GGA-PBEsol predicts that Hg3Be2S5 in #160 has an average volume per atom of 20.6 Å3/atom.

LDA gives Al4InGaN2 in #187 an electronic DOS in a window of about ±0.2 eV centered on the Fermi energy of 0.190 states/eV per atom.

r²SCAN predicts that Ba3Mg6Pt3Ag2Au in #42 (+3% equibiaxial strain in (010)) has a ΔE vs. the undeformed cell of 10.70 meV atom⁻¹ and an average in-plane stress (tensile positive) of 2.283 GPa.

GGA-PBEsol gives ZnSiO3 in #155 (ε_biax = -1.5% in the (0001) plane, all other strains zero) an electron effective mass of 0.33 mₑ.

AM05 predicts that PbMg2O3 in #71 has a hole effective mass (harmonic mean over directions) of 0.446 mₑ.

PET-MAD-S 1.6 (machine-learned potential) gives Mg2CdZnSe4 in #8 an average volume per atom of 25.9 Å3/atom.

HSE predicts that Hf2Mn2N in #65 has a total magnetic moment per atom of 1.41 μB/atom.

PBE0 predicts that LiCd2GaSe4 in #121 has a calculated direct gap E_g,dir of 2.930 eV.

HSE predicts that monoclinic Ba2BiTaO6 (uniaxial [001] strain of +0.75%) has a calculated E_gap of 3.49 eV. Experimentally, Ba2BiTaO6 (R-3) has a band gap of 3.2 eV (film, 40 nm, optical absorption).

GGA-PBEsol predicts that Ba2ZnS3 in #62 (-0.8% equibiaxial strain in (001)) has an average volume per atom of 25.4 Å3/atom. In the lab, unstrained Ba2ZnS3 (Pnma) shows a volume of 26.74 Å³/atom (diffraction).

r²SCAN gives cubic Cs2AgBiCl6 an average volume per atom of 31.5 Å3/atom. Experiment gives Cs2AgBiCl6 (Fm-3m) a volume of 31.43 Å³/atom (293 K, diffraction).

GGA-PBEsol gives Sr2AlNbO6 in P4/mmm (remark: doubtful) a hole effective mass (harmonic mean over directions) of 1.219 mₑ.

r²SCAN predicts that CrGaBr2F in #123 (ferromagnetic (100) sheets with alternating magnetization) has a total magnetic moment per atom of 0.00 μB/atom.

r²SCAN predicts that Tl2PdHg2Cl8 in #12 (remark: doubtful: it includes the strain energy of another functional's geometry) has a ΔH_f of -0.92 eV/atom.

HSE predicts that chalcopyrite CdSiAs2 in #122 (uniaxial [001] strain of -2%) has an electron effective mass of 0.09 mₑ.

OFR2 gives ZrPt3 in #221 (at the lattice parameters of LaPt3) a calculated E_gap of 0.00 eV.

GGA-PBEsol gives CdHg5S5Se in #156 a min. optical phonon freq. at Γ (imag. as negative) of 17.87 1/cm.

GGA-PBEsol gives Rh4Sb4SeS3 in R3 (+1.5% biaxial strain in the (0001) plane) a hole effective mass (harmonic mean over directions) of 0.377 mₑ, a ΔE vs. the undeformed cell of 6.011 meV atom⁻¹ and an average in-plane stress (tensile positive) of 3.517 GPa.

LAK predicts that Sn5Pb4Si3 in #156 (pressurized to 0.5 GPa) has an electronic DOS in a window of about ±0.4 eV centered on the Fermi energy of 0.170 states/eV per atom.

HSE predicts that 3R-AgGaO2 has an electron effective mass of 0.35 mₑ.

GGA-PBEsol predicts that Sr2Zn3Ga4Pb in #115 (uniaxial [110] strain of +0.8%) has an electronic DOS in a window of about ±0.2 eV centered on the Fermi energy of 0.335 states/eV per atom, a ΔE vs. the undeformed cell of 0.315 meV atom⁻¹ and an applied uniaxial stress (σ > 0 for tension) of 0.648 GPa.

SCAN predicts that Mo3Sb in #223 (+3% equibiaxial strain in (001)) has an electronic DOS in a window of about ±0.2 eV centered on the Fermi energy of 0.683 states/eV per atom.

MACE-MPA-0 (machine-learned potential) predicts that CoPt4Ni8 in C2/m has a compression modulus of 219 GPa.

r²SCAN gives FeCoF6 in #148 a density ρ of 3.811 g cm⁻³, a nearest-neighbor distance averaged over all atoms of 1.911 angstrom, a lattice parameter along the a axis of 5.131 angstrom, a unit-cell edge length c of 13.12 angstrom and a ⟨d_NN⟩ (Fe site, 6-fold coordination) of 1.918 angstrom.

optPBE-vdW gives Mn2Pd3Ni in C2/m (-0.8% uniaxial strain along [010]) an average volume per atom of 14.4 Å3/atom.

GGA-PBEsol predicts that ScIn2S4 in #74 has a ΔH_f of -1.00 eV/atom.

GGA-PBEsol gives InPbSb in P63mc (-1.5% biaxial strain in the (0001) plane) an average volume per atom of 30.0 Å3/atom.

TASK predicts that Bi2InS4I in #12 (+3% equibiaxial strain in (001)) has a calculated direct gap E_g,dir of 2.113 eV.

r²SCAN gives Cd2SnMg2Se5 in I4mm a calculated E_gap of 0.00 eV.

HSE gives PbFe2Cl6 in P-31m (on the lattice of PbMn2Cl6) a total magnetic moment per atom of 0.89 μB/atom.

LDA gives MoTe2 in #186 an average volume per atom of 23.3 Å3/atom. Experiment gives MoTe2 (P63/mmc) a volume of 24.96 Å³/atom (diffraction).

GGA-PBEsol predicts that HMnOI in #26 (-1% equibiaxial strain in (010)) has a hole effective mass (harmonic mean over directions) of 0.513 mₑ, a maximum spin magnetic moment on a single atom of 4.363 μB, a ΔE vs. the undeformed cell of 0.900 meV atom⁻¹ and an average in-plane stress (tensile positive) of -0.808 GPa.